{"compound": "triclinic Ba2B10O17", "space_group": "P-1, triclinic", "method": "r2SCAN+D4", "atomic volume [Å³/atom]": 10.6, "lab value": "volume = 10.64 Å³/atom (296 K, diffraction)"}
{"compound": "orthorhombic ytterbium dichloride", "space_group": "Pbca, orthorhombic", "method": "SCAN", "calculated direct band gap [eV]": 1.23}
{"compound": "orthorhombic titanium(III) oxybromide", "space_group": "Pmmn, orthorhombic", "method": "RPBE", "remark": "it relaxed far from the starting structure", "atomic volume [Å³/atom]": 23.0, "lab value": "volume = 18.77 Å³/atom (diffraction)"}
{"compound": "orthorhombic Ba2SmInTe5", "space_group": "Cmc2_1, orthorhombic", "method": "PBE0", "atomic volume [Å³/atom]": 37.3, "lab value": "volume = 35.76 Å³/atom (153 K, diffraction)"}
{"compound": "filled skutterudite CeRu4P12", "method": "HSE06+D3", "calculated bandgap [eV]": 0.40, "lab value": "optical gap = 0.2 eV (filled skutterudite, optical)"}
{"compound": "layered lithium cobaltate", "space_group": "R-3m, rhombohedral", "method": "rVV10", "orientation-averaged shear modulus G [GPa]": 84.0, "orientation-averaged Young's modulus [GPa]": 212, "ν_iso": 0.260, "elastic tensor component C11 [GPa]": 342, "elastic tensor component C12 [GPa]": 99.0, "elastic tensor component C13 [GPa]": 65.9, "lab value": "shear modulus = 80 GPa (pulse-echo ultrasound), Young's modulus = 198 GPa (pulse-echo ultrasound), Poisson's ratio = 0.24 (pulse-echo ultrasound)"}
{"compound": "ScAlO3 perovskite", "space_group": "Pnma", "method": "r2SCAN+rVV10", "lattice parameter a [angstrom]": 5.217, "lattice constant b [angstrom]": 7.190, "c-axis length [angstrom]": 4.918, "lab value": "a = 5.232, b = 7.204, c = 4.937 Å (diffraction, on the paper's own axes)"}
{"compound": "farringtonite (tribasic magnesium phosphate)", "method": "B3LYP", "lattice parameter a [angstrom]": 5.094, "lattice constant b [angstrom]": 8.290, "c-axis length [angstrom]": 8.898, "unit-cell angle β [degrees]": 120.11, "lab value": "a = 5.07 Å (Weissenberg photographs, on the paper's own axes)"}
{"compound": "orthorhombic elemental iodine", "method": "r2SCAN+D4", "atomic volume [Å³/atom]": 42.2, "lab value": "volume = 41.15 Å³/atom (100 K, diffraction)"}
{"compound": "orthorhombic chromium monoboride", "method": "revTPSS", "heat of formation [eV atom⁻¹]": -0.57, "lab value": "formation enthalpy = -75.31 kJ/mol (298 K)"}
{"compound": "ScAg2", "space_group": "I4/mmm", "method": "DFT (r2SCAN)", "lattice parameter a [angstrom]": 3.535, "c-axis length [angstrom]": 8.911, "lab value": "a = 3.519, c = 8.992 Å (MoSi2 type)"}
{"compound": "beta-Ag8SnSe6", "method": "DFT (PBEsol)", "atomic volume [Å³/atom]": 22.1, "lab value": "volume = 22.80 Å³/atom (diffraction)"}
{"compound": "Be3Al2Si6O18 beryl", "method": "DFT (r2SCAN)", "heat of formation [eV atom⁻¹]": -3.08, "lab value": "formation enthalpy = -9007 kJ/mol (beryl, 298 K)"}
{"compound": "tetragonal ytterbium vanadate", "space_group": "I4_1/amd, tetragonal", "method": "DFT (PBEsol)", "remark": "the same as without the splitting, since it is a metal in PBEsol", "top Γ-point phonon frequency ν_max with the long-range dipole-dipole (LO-TO) correction [cm-1]": 891}
{"compound": "D022 TaAl3", "space_group": "I4/mmm", "method": "DFT (PBE)", "heat of formation [eV atom⁻¹]": -0.32, "lab value": "formation enthalpy = -26.1 kcal/mol (298 K)"}
{"compound": "Ir3Ge7-type trimolybdenum heptaantimonide", "method": "r2SCAN+D3", "lattice parameter a [angstrom]": 9.563, "lab value": "a = 9.591 Å (Ir3Ge7 type)"}
{"compound": "orthorhombic antimony sulfide bromide", "space_group": "Pnma, orthorhombic", "method": "RPBE", "remark": "it relaxed far from the starting structure", "lattice parameter a [angstrom]": 10.681, "lattice constant b [angstrom]": 4.087, "c-axis length [angstrom]": 11.447, "lab value": "a = 8.178, b = 3.934, c = 9.7 Å (diffraction, on the paper's own axes)"}
{"compound": "cubic niobium iron antimonide", "space_group": "F-43m, cubic", "method": "rVV10", "elastic tensor component C33 [GPa]": 294, "elastic tensor component C44 [GPa]": 63.4, "elastic tensor component C66 [GPa]": 63.4}
{"compound": "tetragonal lanthanum copper oxyselenide", "space_group": "P4/nmm, tetragonal", "method": "PBE+D3", "lattice parameter a [angstrom]": 4.034, "c-axis length [angstrom]": 8.646, "lab value": "a = 4.067, c = 8.801 Å"}
{"compound": "La2O2Te", "space_group": "I4/mmm", "method": "r2SCAN0", "calculated bandgap [eV]": 3.71}
{"compound": "orthorhombic calcium metatantalate", "space_group": "Pnma, orthorhombic", "method": "HSEsol", "calculated bandgap [eV]": 5.14, "lab value": "CaTa2O6 (phase not stated): band gap = 4.0 eV"}
{"compound": "YbTe", "space_group": "Fm-3m", "method": "revTPSS", "remark": "the same as without the splitting, since it is a metal in revTPSS", "top Γ-point phonon frequency ν_max with the long-range dipole-dipole (LO-TO) correction [cm-1]": 128, "lab value": "zone-centre LO phonon = 145 cm⁻¹ (IR)"}
{"compound": "pyrite-type osmium(IV) sulfide", "method": "OFR2", "lattice parameter a [angstrom]": 5.629, "lab value": "a = 5.64 Å (C2 pyrite)"}
{"compound": "cubic ScAu", "space_group": "Pm-3m, cubic", "method": "DFT (PBE)", "atomic volume [Å³/atom]": 19.8, "lab value": "volume = 19.14 Å³/atom (diffraction)"}